Simulation summary

When a neutral As vacancy (V_As) (site 2 of 2) in ordered Ga₀.₂Al₀.₈P₀.₄As₀.₆ in I4̄m2, No. 119 (50-atom supercell, referenced to the pure elements) is calculated with r²SCAN, the defect formation energy is 4.36 eV. When ordered In₀.₇₅Al₀.₁₂₅Ga₀.₁₂₅As₀.₇₅P₀.₂₅ in I4/mmm, No. 139 is calculated with PET-OMat-S (machine-learned potential), the highest zone-centre vibration of the computed cell is 287.8 cm⁻¹ and the energy of mixing from In3GaAs3P and In3AlAs3P in the P4/mmm structure is 0.801 meV/atom. When Y₆Mg₂C(001) surface in C2/m, No. 12 (t_film = 22.7 Å) is calculated with r²SCAN, the calculated band gap is 0.00 eV. When UAsS(100) surface in P4/nmm, No. 129 (t_film = 9.5 Å) is calculated with GGA-PBEsol, the calculated band gap is 0.00 eV. In experiments on bulk UAsS (P4/nmm), the band gap is 0 eV (a metal, no gap).